First-principles data

| Crystal | Space group | System | Theory | Calculated band-gap energy [eV] | experiment |
|---|---|---|---|---|---|
| SnGe3O8 | C2/m | - | GW (G₀W₀@PBE) | 3.1 | - |
| 2H ε-gallium selenide | - | sheet, 2-layer | HSE06@PBE | 2.2 | GaSe (single tetralayer (Se-Ga-Ga-Se), P-6m2): optical gap 3.3 eV (monolayer, cathodoluminescence) |
| PtSSe | P2_1/m | sheet, 1-layer | PBE+D3(BJ) | 1.5 | - |
| HfGeTe4 | Cmc21 | (110) surface, 11.5 Å film | PBE0@PBE | 1.6 | bulk HfGeTe4 (Cmc21): band gap 0.6 eV (UV-vis-NIR absorption) |